At the PET-OMAD-S (machine-learned potential) level, HfSnO$_4$ (hafnium tin oxide) [No. 109] shows a G$_{VRH}$ of 73.90 GPa, a Hill-averaged Young's modulus of 197.2 GPa, a maximum zone-centre phonon frequency ω$_{max}$ of the modelled cell of 761.2 1/cm, an enthalpy of mixing ΔH$_{mix}$ from the P42/mnm end members SnO$_2$ and HfO$_2$ of 25.96 meV per atom, a polycrystalline Poisson's ratio ν (Hill average) of 0.334 and a longitudinal wave speed c$_L$ in a polycrystal of 6.045 km/s. At the DFT-PBEsol level, rock-salt CdS [Fm-3m] shows a G$_{VRH}$ of 38.61 GPa, a Hill-averaged Young's modulus of 100.5 GPa, a ΔE relative to the WZ phase of 84.91 meV per atom, a polycrystalline Poisson's ratio ν (Hill average) of 0.301, a longitudinal wave speed c$_L$ in a polycrystal of 4.716 km/s and an isotropic aggregate V$_S$ of 2.515 km/s. In experiments on CdS (P63mc), the shear modulus is 15 GPa, the Young's modulus is 45 GPa, the Poisson's ratio is 0.38, the longitudinal speed of sound is 4.5 km/s (300 K) and the transverse speed of sound is 1.79 km/s. At the DFT-PBE level, antifluorite Na2S [Fm-3m] shows a G$_{VRH}$ of 17.93 GPa, a Hill-averaged Young's modulus of 44.33 GPa, an elastic tensor component C$_{11}$ of 53.41 GPa, an elastic tensor component C$_{12}$ of 15.27 GPa and an elastic tensor component C$_{44}$ of 17.21 GPa. Experiment gives Na2S (Fm-3m) a C11 of 81.4 GPa (antifluorite), a C12 of 33.4 GPa (antifluorite) and a C44 of 21.3 GPa (antifluorite). At the DFT-PBEsol level, GaAl2As3 [I-4m2] shows a G$_{VRH}$ of 40.58 GPa, a Hill-averaged Young's modulus of 102.3 GPa, a polycrystalline Poisson's ratio ν (Hill average) of 0.261, a Vickers hardness predicted by an empirical model of 6.128 GPa and a longitudinal wave speed c$_L$ in a polycrystal of 5.453 km/s. At the PET-OMAD-S (machine-learned potential) level, ordered CdTe$_{0.75}$Se$_{0.25}$ [No. 215] shows a G$_{VRH}$ of 13.16 GPa, a Hill-averaged Young's modulus of 35.84 GPa, a maximum zone-centre phonon frequency ω$_{max}$ of the modelled cell of 164.4 1/cm, an enthalpy of mixing ΔH$_{mix}$ from the F$\bar{4}$3m end members CdTe and CdSe of 10.44 meV per atom, a polycrystalline Poisson's ratio ν (Hill average) of 0.361 and a longitudinal wave speed c$_L$ in a polycrystal of 3.235 km/s. At the DFT-PBEsol level, Ba$_2$ZnN$_2$ (barium zinc nitride) [No. 139] shows a G$_{VRH}$ of 25.23 GPa, a Hill-averaged Young's modulus of 66.36 GPa, an elastic tensor component C$_{11}$ of 93.33 GPa, an elastic tensor component C$_{12}$ of 33.31 GPa and an elastic tensor component C$_{13}$ of 40.18 GPa. At the DFT-PBEsol level, AlSb [F-43m] (+1.5% biaxial strain in the (110) plane) shows a G$_{VRH}$ of 28.92 GPa, a Hill-averaged Young's modulus of 72.47 GPa, an elastic strain energy of 4.513 meV per atom, a mean in-plane stress σ$_∥$ (positive = tensile) of 1.599 GPa and a polycrystalline Poisson's ratio ν (Hill average) of 0.253. When unstrained AlSb (F-43m) is measured, the shear modulus is 32.5 GPa (isotropic average), the Young's modulus is 83 GPa (polycrystal, 298 K) and the Poisson's ratio is 0.26 (polycrystal, 298 K). At the DFT-PBEsol level, wulfenite (PbMoO4) [I41/a] shows a G$_{VRH}$ of 26.51 GPa, a Hill-averaged Young's modulus of 71.12 GPa, an elastic tensor component C$_{11}$ of 114.0 GPa, an elastic tensor component C$_{12}$ of 70.05 GPa, an elastic tensor component C$_{13}$ of 53.93 GPa and an elastic tensor component C$_{33}$ of 95.76 GPa. Experiment gives it a shear modulus of 25 GPa (wulfenite, single crystal, 298 K, isotropic average), a Young's modulus of 66 GPa, a C11 of 109.2 GPa (experiment of Coquin 1971), a C12 of 68.3 GPa (experiment of Coquin 1971), a C13 of 52.8 GPa (single crystal) and a C33 of 95.2 GPa (single crystal, 293 K).